Q: What does HSE06 give for a SnSi2Ge3(100) slab [I-4m2] (d_slab = 6.1 Å, hydrogen termination)?
A: The theoretical smallest direct gap is 1.748 eV.

Task: estimate the HSE06@PBE result for a (0001)-oriented film of SiO2 (thickness ≈ 7 Å).
Answer: theoretical smallest direct gap 5.562 eV

Q: What does PBE give for CuGaSeTe [Cc]?
A: The theoretical smallest direct gap is 0.200 eV.
In experiments on CuGaSeTe (I-42d), the band gap is 1.5 eV (film, optical transmittance and reflectance).

Task: estimate the PBEsol result for an ordered Zr0.5Ti0.5O2(100) slab [Pmn21] (5.8 Å thick film).
Answer: theoretical smallest direct gap 4.133 eV
When bulk Zr0.5Ti0.5O2 (alloy, Pbcn) is measured, the band gap is 3.65 eV (diffuse reflectance at room temperature).